First-principles data

At the r2SCAN level, a Ga(Si) center in TiSiC2 (P6_3mc) (1 in 8) shows an a-axis length of 3.260 angstrom, a c-axis lattice parameter of 10.26 angstrom, a mean dopant-site bond length (CN = 4) of 2.042 angstrom and a lattice volume change on a per-atom basis of 0.875 %. At the r2SCAN level, Hg3AsS4Br (P6_3mc) shows an a-axis length of 7.505 angstrom and a c-axis lattice parameter of 9.627 angstrom. Experimentally, it has a = 7.43, c = 9.364 Å (hexagonal). According to PBEsol, SnPSe3 (Pc) has an a-axis length of 6.811 angstrom, a lattice parameter b of 7.659 angstrom and a c-axis lattice parameter of 11.52 angstrom. When it is measured, a = 6.814, b = 7.717, c = 11.694 Å (single crystal, 173 K, single-crystal X-ray diffraction, on the paper's own axes). At the r2SCAN level, a Ge(Ga) center in a sheet of GaSF (1 in 12) shows an a-axis length of 3.631 angstrom, a lattice parameter b of 5.141 angstrom, a geometric thickness (center to center of the outermost atoms) of 4.293 angstrom, a mean distance between the dopant and the closest atom of 1.751 angstrom and a per-atom area change ΔA/A0 of 1.513 %.